DFT results

We ran DFT (LDA) on the (001) surface plane of Mg4YAg (space group Pmma, #51) (22.9 Å thin film) and found that its electron work function is 2.91 eV.

We ran mBEEF on a neutral Al-on-Nb antisite in Heusler NbCo2Al (space group Fm-3m) (32-atom cell) and found that its mean density of states in a window of roughly ±0.4 eV centred on EF is 0.293 states/eV per atom, its spin polarization P close to the Fermi level is 79.62 %, its net magnetic moment of the simulation cell (spin only) is 14 μB and its maximum local spin moment is 1.153 μB.

We ran DFT-HSE06 on the (0001) surface plane of Ag6Al (space group R-3, #148) (4.7 Å thin film) and found that its calculated band-gap energy is 0.00 eV.

When a W-for-Sn substitution (WSn) in chalcopyrite cadmium tin phosphide (substitution level 1/8) is calculated with r²SCAN+rVV10, the energy of substitution is 1.65 eV.

When the (110) surface plane of BaRuCoO5 (space group C2/c, #15) (10.4 Å thin film) is calculated with WC (remark: doubtful), the mean density of states in a window of roughly ±0.2 eV centred on EF is 0.652 states/eV per atom, the spin polarization P close to the Fermi level is -23.35 % and the maximum local spin moment is 2.462 μB.

When MgYPd4Sn2 (space group R-3m) is calculated with DFT-PBEsol, the mean density of states in a window of roughly ±0.2 eV centred on EF is 0.401 states/eV per atom, the modulus of rigidity (Hill average) is 34.64 GPa, the aggregate Young's modulus Y (VRH) is 94.89 GPa, the elastic tensor component C11 is 192.5 GPa, the elastic tensor component C12 is 99.64 GPa and the elastic tensor component C13 is 95.40 GPa.

We ran r²SCAN+D3(BJ)-ATM on the neutral Sc vacancy (VSc) in ScHf2Ga9 (space group P4/mmm, #123) (supercell size: 48 atoms) and found that its mean density of states in a window of roughly ±0.4 eV centred on EF is 0.325 states/eV per atom.

When the (110) surface plane of TiMnFeCo (space group F-43m, #216) (4.0 Å thin film) is calculated with vdW-DF-C09 (remark: doubtful: it includes the strain energy of another functional's geometry), the surface formation energy is 3.06 J m⁻².

We ran DFT-HSE06 on the (110) surface of La2CoPtGe4 (space group Amm2) (6.1 Å film) and found that its calculated band-gap energy is 0.00 eV.

When neutral Al on the B site (AlB) (next to 3 N) in Al3B3N5P (space group Cm, #8) (supercell size: 36 atoms) is calculated with B3LYP (remark: doubtful: the cells may differ in a second way, such as a distortion that only some of them made, so their differences needn't come from the stated change), the calculated maximum gap around the Fermi energy is 2.945 eV and the calculated occupied-unoccupied gap is 2.945 eV.

We ran DFT-PBEsol on a Ti-for-Cr substitution (TiCr) in β-dichromium nitride (substitution level 1/18) and found that its mean density of states in a window of roughly ±0.4 eV centred on EF is 1.023 states/eV per atom.

We ran DFT-PBEsol on the neutral Ir vacancy (VIr) in La2RuIrP2O2 (space group P-4m2, #115) (supercell size: 32 atoms) and found that its mean density of states in a window of roughly ±0.4 eV centred on EF is 0.181 states/eV per atom.

We ran B1WC on Ni substituting for Si (site 1 of 2) in B3Si (space group Imma) (1 in 8) (remark: doubtful) and found that its calculated maximum gap around the Fermi energy is 1.038 eV and its calculated occupied-unoccupied gap is 1.038 eV. In the lab, undoped B3Si (Imma) shows a band gap of 2.0 eV (diffuse reflectance).

When the (100) surface of PtAu (space group Cmmm) (6.9 Å film) is calculated with EV93, the mean density of states in a window of roughly ±0.2 eV centred on EF is 0.825 states/eV per atom.

When the (001) surface of Zr3Al2O (space group P4132) (7.3 Å film) is calculated with DFT-r2SCAN, the electron work function is 3.47 eV.

When Nb3Rh7 (space group C2/m) is calculated with SevenNet-0 (machine-learned potential), the bulk elastic modulus is 231 GPa.